First-principles data

Calculations on HgGeSe2 [Pmn2_1, orthorhombic] (+2.4% biaxial strain in the (001) plane) with PBEsol yield a maximum distance from Se to its first-shell neighbors of 3.122 Å and a (001) out-of-plane strain of -0.917 %.

With PBEsol, we obtain for Ge3Si3N8 [P-6, hexagonal] (-1% biaxial strain in the (0001) plane) an average in-plane stress (tensile positive) of -4.744 GPa.

With MACE-MPA-0 (machine-learned potential), we obtain for Ga8P3NAs4 [R3m, rhombohedral] (+1.5% biaxial strain in the (0001) plane) an average volume per atom of 21.4 Å^3/atom.

Calculations on layered perovskite potassium tetrafluoronickelate with SevenNet-0 (machine-learned potential) yield an average volume per atom of 15.8 Å^3/atom. Experiment gives it a volume of 15.06 Å³/atom (diffraction).

With LDA, we obtain for lithium silver selenide (Li2Ag4Se3) [P-3m1, trigonal] a formation energy per atom of -0.22 eV atom⁻¹.

With PBE, we obtain for Pd4GeSi3 [Pm, monoclinic] a mean Pd-site bond distance (CN = 10) of 2.710 Å.

Calculations on MnFeCo3Ni3 intermetallic [P-4m2, tetragonal] (-3% biaxial strain in the (001) plane) with r²SCAN yield an average volume per atom of 10.9 Å^3/atom.

With PBE, we obtain for a 2D slab of BiSbSTe2 a unit-cell parameter a of 4.226 Å, a unit cell dimension b of 7.338 Å, a mean nearest-neighbour distance of 2.974 Å, a height difference Δz between the highest and lowest atoms of 7.026 Å, a shortest Bi–neighbor distance in the first coordination shell of 2.983 Å and a maximum distance from Bi to its first-shell neighbors of 3.067 Å.